Simulation summary

Compound & Space group & Method & ΔE$_{f}$ [eV atom⁻¹] & experimental value \\
\hline
Ta$_{2}$Mo$_{2}$C$_{3}$ & No. 166 & r2SCAN & -0.4 & - \\
ZrTiO$_{4}$ & No. 13 & r2SCAN+U & -3.6 & ZrTiO4 (alloy, Pbcn): formation enthalpy -2024 kJ/mol (298.15 K, oxide-melt solution calorimetry) \\
Dy$_{5}$Ru$_{2}$Te$_{2}$ & No. 63 & r2SCAN & -0.9 & - \\
Ti3Sn2O10 & Cmm2 & r2SCAN+rVV10 & -2.8 & - \\